* V₂Mn₄GeSi (space group I4mm): PBEsol calculated band gap Eg 0.0 eV
* Ta₈Nb₂Pt (space group C2/m): LDA calculated band gap Eg 0.0 eV
* Mg₂RhAl (space group P6₃/mmc): PET-OMat-S (machine-learned potential) G_Hill 37.85 GPa, isotropic Young's modulus in the Voigt–Reuss–Hill (VRH) scheme 98.54 GPa, C11 149.8 GPa, C12 81.47 GPa, C13 55.46 GPa, C33 94.32 GPa
* LaCrB₄ (space group Cmmm): revTPSS (remark: doubtful: it includes the strain energy of another functional's geometry) formation energy per atom -0.5 eV/atom
* V₄AlSn (space group I422), at the lattice parameters of Ta₄AlSn: PBEsol calculated band gap Eg 0.0 eV
* LuInCl₂Br₄ (space group C2): optB88-vdW average volume per atom 31 A^3/atom
* SO₃ (sulfuric anhydride) (space group P2₁/c), sheared by +6.75% between the [001] and [010] axes: rev-vdW-DF2 strong optical absorption onset E_onset at 10 μm⁻¹ 6.030 eV, reflectance R at λ = 589 nm 7.941 %, index of refraction at 589 nm 1.785, optical extinction coefficient at a wavelength of 589 nm 0.000, index of refraction at 193 nm 2.459, optical extinction coefficient at a wavelength of 193 nm 0.273
* TiCoGe (space group P63mc): TM formation energy per atom -0.6 eV/atom
* L10 PtNi (space group P4/mmm): LDA net spin moment 0.2 μB/atom; vs observed: Ni0.5Pt0.5 (alloy, Fm-3m): saturation moment per atom 0.22 μB (average moment per atom)
* CoNb₂O₆ (cobalt(II) niobate) (space group C2/m): HSE06 D_calc 5.123 g/cm3, average nearest-neighbor distance 1.860 Å, a-axis length 9.818 Å, unit cell dimension b 3.750 Å, c 6.614 Å, interaxial angle β in the conventional cell 114.9 degrees; vs observed: CoNb2O6 (Pbcn): density 5.56 g/cm³
* Ge₂SeTe (space group Cm): r2SCAN+rVV10 average volume per atom 26 A^3/atom
* MgHgCdS₃ (space group P3m1), at the lattice parameters of MgHgZnS₃: PBEsol min. optical phonon freq. at Γ (imag. as negative) 13.54 cm^-1
* V₆OsCo (space group Pm3̄): r²SCAN density of electronic states g(E) within roughly 0.2 eV on either side of the Fermi level 0.755 states/eV per atom
* LaHfPO6 (space group P312): LDA me* 0.64 m_e
* Ir₇Sn (space group Fm3̄m): PBEsol average volume per atom 15 A^3/atom
* CrRu₂MgZn (space group Pmmn), +1.5% (100) biaxial strain: r²SCAN calculated band gap Eg 0.0 eV
* NaTaF₆ (sodium hexafluorotantalate) (space group P4₂/mcm), sheared by +6.75% between the [001] and [110] axes: GLLB-SC harmonic average of the effective mass of holes over crystal directions 4.528 m_e
* VTaSiC₃ (space group P3m1): PET-MAD-S 1.6 (machine-learned potential) (remark: without LO-TO splitting) highest-frequency Γ mode without LO–TO splitting 764 cm^-1
* Pb5S2Se2Te (space group C2/m), -0.75% uniaxial strain along [010]: evGW0@r2SCAN calculated band gap Eg 0.8 eV
* Sr₂Bi₂O₂S₃ (space group C2/m): MACE-MPA-0 (machine-learned potential) min. optical phonon freq. at Γ (imag. as negative) 48.83 cm^-1
* Ge₃Si (space group P2₁/m), ε_biax = +2% in the (001) plane, all other strains zero: Tersoff (force field) (remark: without LO-TO splitting) highest-frequency Γ mode without LO–TO splitting 463 cm^-1
* C6H9N5Pd (space group P-1), at 4 GPa: DD-r2SCANH calculated lowest direct bandgap 5.817 eV
* Li₄CuCl₅ (space group R3m): PBEsol harmonic average of the effective mass of holes over crystal directions 1.417 m_e
* Ge₂PN₃ (space group P2₁): LDA (remark: doubtful: it includes the strain energy of another functional's geometry) formation energy per atom 0.0 eV/atom